DFT results

Calculations on KTl2Co2F7 in C2 with r2SCAN+U yield a volume of 15.3 Å³ per atom.
With r2SCAN, we obtain for LiAtO3 in P6_3 a volume of 12.6 Å³ per atom.
With r2SCAN+rVV10, we obtain for Ta3S2 in I4/mmm a volume of 17.3 Å³ per atom. In experiments on Ta3S2 (Aem2), the volume is 18.05 Å³/atom (diffraction).
With r2SCAN, we obtain for NbNi14Sn in P4/mmm a volume of 11.4 Å³ per atom.
With r2SCAN, we obtain for aluminium hydride in Fd-3m a volume of 11.4 Å³ per atom. Experimentally, AlH3 (Pnnm) has a volume of 9.52 Å³/atom (293 K, diffraction).
With r2SCAN+rVV10, we obtain for CaAl2Cl8 in I4_1/acd a volume of 28.1 Å³ per atom.
With r2SCAN, we obtain for Sc3Ni2Sn4 in C2/m a volume of 20.4 Å³ per atom.
With r2SCAN, we obtain for Pd2Au3In2 in C2/m a volume of 17.6 Å³ per atom.